DFT results

formula, space group, case, method, remark, EA [eV], measured
(11-20)-oriented GaAlO₃ surface, R3c, 4.9-Å-thick slab, GGA-PBE, -, 4.81, -
(100)-oriented Si₂CN₄ surface, Aea2, 8.3-Å-thick slab, HSE06@PBE, -, 2.35, -
NaNO2, Imm2, "(010) surface, 8.2 Å film", GGA-PBE, -, 4.43, -
marshite (copper(I) iodide), -, "(110) surface plane, 6.3-Å-thick slab", GGA-PBEsol, -, 4.02, CuI (F-43m): electron affinity 3 eV
(10-10)-oriented wurtzite cadmium telluride surface, -, 4.0-Å-thick slab, GGA-PBE, -, 3.66, CdTe (F-43m): electron affinity 4.28 eV
ordered GaTe₀.₅Se₀.₂₅S₀.₂₅, Cm, "nanosheet, layer count 2", PBE+D3(BJ), doubtful, 4.13, -
(11-20)-oriented In₂GaAs₃ surface, P3m1, 8.4-Å-thick slab, PBE+D3, -, 3.76, -
(10-10)-oriented PbSnS₂ surface, R-3m, 7.3-Å-thick slab, GGA-PBE, -, 4.19, -